Ti13S24 in P-1, (113) surface, ending in TiS2 (out of Ti7S12) over Ti5S9 (out of Ti6S12) and Ti7S12 by r2SCAN => WF 5.09 eV
Cr2C in Pbcn, (111) surface, ending in Cr over Cr and Cr by r2SCAN => WF 3.76 eV
Ho3Mn3Ga2Si in P-62m, (11-20) surface, ending in 2 Mn over Ga2Si by r2SCAN => WF 3.96 eV
Nb$_3$S$_5$ in P1, #1, (21$\bar{2}$) face, top layer 3 Nb (out of 5 Nb), then NbS$_5$ by r2SCAN => WF 5.10 eV
hexagonal SnFe, (10$\bar{1}$1) face, top layer Sn, then SnFe by r2SCAN => WF 4.46 eV [observed: SnFe (hexagonal kagome (alternating Fe3Sn and Sn2 layers), P6/mmm): work function = 4.1 eV (film, (0001) face, secondary electron cut-off photoemission)]
C14 Laves phase Re$_2$Sc, (10$\bar{1}$0) face, top layer Sc$_2$Re, then 2 Re by r2SCAN => WF 3.73 eV
Fe$_2$YGe$_2$ in I4/mmm, #139, (001) face, top layer Ge, then 2 Fe by r2SCAN => WF 4.59 eV
Zn$_3$Ni$_2$Ge in Fd$\bar{3}$m, #227, (110) face, top layer Ni$_2$Zn$_2$Ge, then NiZn$_2$ by r2SCAN => WF 4.60 eV
Al$_3$Ta$_2$Hf$_2$ in P6/mmm, #191, (10$\bar{1}$1) face, top layer half a plane of Al, then Ta by r2SCAN => WF 4.04 eV
Be$_{13}$Ca in Fm$\bar{3}$c, #226, (110) face, top layer half a plane of CaBe, then Be by r2SCAN => WF 3.77 eV
Cu$_3$Si in I4/mmm, #139, (101) face, top layer Cu, then Si, Cu and Cu by r2SCAN => WF 4.49 eV
B2 MgSc, (111) face, top layer Sc, then Mg by r2SCAN => WF 2.96 eV
Al$_4$GaAu$_3$Sr$_2$ in P$\bar{4}$m2, #115, (112) face, top layer AuAl, then Sr$_2$AuGaAl$_2$ by r2SCAN => WF 3.65 eV
BaGdCo2O5 in P4/mmm, (001) surface, ending in BaO over Co by r2SCAN => WF 2.02 eV
ZnPt$_2$Fe in P4/mmm, #123, (100) face, top layer half a plane of FeZn, then 2 Pt by r2SCAN => WF 4.38 eV
Sr3YMg4 in P4/mmm, (101) surface, ending in Sr over Mg and Y by r2SCAN => WF 2.84 eV